Mg4PdPt3 (No. 123); r2SCAN; magnetization M 0.00 μ_B/atom
Fe2Ga2S5 (No. 164); r2SCAN+rVV10; magnetization M 0.00 μ_B/atom
BiNbS2 (P63/mmc); r2SCAN; magnetization M 0.00 μ_B/atom
Ag2Sb4Te3 (P-3m1); r2SCAN; magnetization M 0.00 μ_B/atom
CsYO2 (No. 194); HSE06; magnetization M 0.00 μ_B/atom
RuP8 (No. 12); r2SCANh; magnetization M 0.00 μ_B/atom
Sc2ZrReC4 (No. 71); r2SCAN+rVV10; magnetization M 0.00 μ_B/atom
LiPtTe (No. 216); r2SCAN; magnetization M 0.00 μ_B/atom
Ba3NiO4 (No. 71); r2SCAN+U+rVV10; magnetization M 0.00 μ_B/atom
LaRhP (No. 187); PBEsol; magnetization M 0.00 μ_B/atom
strontium magnesium tetrafluoride (No. 36); r2SCAN; magnetization M 0.00 μ_B/atom
Li2AuI3 (P-421m); r2SCAN+rVV10; magnetization M 0.00 μ_B/atom
Mn4BeB4 (No. 71); r2SCAN; magnetization M 1.01 μ_B/atom
Li4BaCd (No. 129); r2SCAN+rVV10; magnetization M 0.00 μ_B/atom
Rb4CaF6 (No. 167); r2SCAN; magnetization M 0.00 μ_B/atom
NaB2F7 (No. 4); r2SCAN+rVV10; magnetization M 0.00 μ_B/atom
RhBe3 (Pm-3n); r2SCAN; magnetization M 0.00 μ_B/atom
Lu2HgO2Br4 (No. 12); r2SCAN; magnetization M 0.00 μ_B/atom
CaPd2Ga2 (No. 139); PBE; magnetization M 0.00 μ_B/atom
ZnFe6O7 (No. 148); r2SCAN+U; magnetization M 0.00 μ_B/atom
Na3AsTe3 (R3m); r2SCAN; magnetization M 0.00 μ_B/atom
K3Nb2O6 (I4/mmm); r2SCAN; magnetization M 0.05 μ_B/atom
Mn3As2 (No. 137); r2SCAN+rVV10; magnetization M 0.00 μ_B/atom [experimental value: Mn3As2 (C2/m): net moment 0.198 μB/atom (in a field of 10 kOe, at a low temperature, by magnetometry, on a powder)]
LiAgGa2S4 (No. 82); r2SCAN; magnetization M 0.00 μ_B/atom